First-principles data

NaGdO2 (I41/amd) | HSEsol | calculated E_gap: 4.9 eV
ZnCdSb2O7 (Imma, #74) | GGA-PBEsol | calculated E_gap: 0.8 eV
PtPd3CuAl3 (P4mm), -3.6% biaxial strain in the (100) plane | GGA-PBE | calculated E_gap: 0.0 eV
Tl2ClI, isolated sheet, in-plane εxx = εyy = +3% | rSCAN | calculated E_gap: 2.7 eV
Zn2SSe (P3m1, #156) | PBE+D3 | calculated E_gap: 1.5 eV
Ge2Si (P-3m1, #164) | GGA-PBEsol | calculated E_gap: 0.4 eV
Mo3CB2 (Amm2, #38) | r2SCAN+SOC | calculated E_gap: 0.0 eV
rock-salt cesium chloride (Fm-3m, #225), under uniaxial strain of +1% in the [111] direction, other dimensions fixed | HSE06@PBE | calculated E_gap: 6.3 eV; vs observed: unstrained CsCl (Pm-3m): band gap 8.3 eV
BaSrHf2O6 (Fm-3m), -1.2% biaxial strain in the (001) plane | LAK | calculated E_gap: 4.5 eV
ZrWS4 (P-6m2, #187), -2% (0001) biaxial strain | PBE+D3(BJ) | calculated E_gap: 0.0 eV
HgZnTe2 (C2/m, #12) | PBEsol+D3(BJ) | calculated E_gap: 0.2 eV
La2AgZnSb4 (P-4m2) | DFT-LDA | calculated E_gap: 0.0 eV
InGaAl2As2Sb2 (Fmm2, #42) | HSE06@PBE | calculated E_gap: 0.7 eV
SnSi3O8 (C2, #5), uniaxial [001] strain of +1% | HSE06@PBE | calculated E_gap: 5.5 eV
rhombohedral bismuth triselenide | GW (G0W0 from PBE) | calculated E_gap: 0.4 eV; vs observed: band gap 0.2 eV (trigonal layered, optical measurement)
zinc tin nitride (R3m, #160), +2% biaxial strain in (0001), no Poisson relaxation | r²SCAN | calculated E_gap: 0.0 eV
BaMgSe2 (R-3m, #166) | GW (G0W0 from PBEsol) | calculated E_gap: 2.8 eV
RuNbO4 (Cmmm, #65), uniaxial [100] strain of -0.8% | HSEsol | calculated E_gap: 0.0 eV
HfW2MoN4 (P3m1, #156) | AM05 | calculated E_gap: 0.0 eV
tetragonal strontium hafnate | DFT-LDA | calculated E_gap: 4.0 eV; vs observed: SrHfO3 (cubic perovskite, Pm-3m): band gap 6.1 eV
AlBN2 (P3m1) | GGA-PBEsol | calculated E_gap: 4.0 eV
ScAlO3 (R32) | HSE | calculated E_gap: 6.3 eV
Sc3TiO6 (P-62m) | HSEsol | calculated E_gap: 0.0 eV
HfSnS2Se2 (Pm, #6), +2.4% (100) biaxial strain | HSEsol | calculated E_gap: 0.0 eV
manganese silicon nitride (Pna21, #33), +1% (010) biaxial strain | PBE0 | calculated E_gap: 4.7 eV; vs observed: unstrained MnSiN2 (Pna21): band gap 3.5 eV (powder, diffuse reflectance)
PdCoOS (R3m), -2% biaxial strain in the (11-20) plane | GGA-PBEsol | calculated E_gap: 0.0 eV
Ta2O5 (Cmmm) | HSE06@PBE | calculated E_gap: 4.0 eV; vs observed: Ta2O5 (phase not stated): band gap 4.0 eV (n-type)
InGaN2 (P3m1, #156), P3m1 site ordering, fraction of unlike pairs = 12% | BLYP (remark: doubtful: the gap is so narrow that the bands may be crossed or inverted) | calculated E_gap: 0.1 eV; vs observed: In0.5Ga0.5N (alloy, wurtzite, P63mc): band gap 1.75 eV (film, 295 K, optical absorption)
AuB3O6 (C2), on the lattice of LaB3O6 | vdW-DF2 | calculated E_gap: 0.0 eV
Mg2SiGeO6 (R3, #146) | HSE | calculated E_gap: 6.2 eV
SnSiO4 (Cmmm, #65) | HSE | calculated E_gap: 4.0 eV
2H-tungsten diselenide, under an applied pressure of 2 GPa | DFT-LDA | calculated E_gap: 0.7 eV; vs observed: WSe2 (2H, P63/mmc) at ambient pressure: band gap 1.2 eV